* Co₃Mn in P6₃/mmc, #194: r²SCAN net spin moment 2.2 Bohr magnetons per atom [observed: Co0.75Mn0.25 (alloy, Fm-3m): saturation moment per atom = 0.5 μB (magnetisation)]
* CrNb2CN2 in P-3m1: r²SCAN net spin moment 0.5 Bohr magnetons per atom
* NiO in R-3m, #166, uniaxial strain ∥ [1-100]: +1.5%: RS-DDH net spin moment 0.0 Bohr magnetons per atom
* Ba₂NiPdSb₂ in P-6m2, #187: v2-sregTM net spin moment 0.1 Bohr magnetons per atom
* Cr₃RuV₂ in R-3m, #166: DFT-LDA net spin moment 0.0 Bohr magnetons per atom
* Ge₄MnNi in P4/mmm, #123: r²SCAN net spin moment 0.6 Bohr magnetons per atom
* Ba₂Fe₃O₈Y in P4/mmm, #123: GGA-PBEsol net spin moment 0.8 Bohr magnetons per atom
* Fe4PtPdNi2 in Cmmm: HSE03 net spin moment 1.8 Bohr magnetons per atom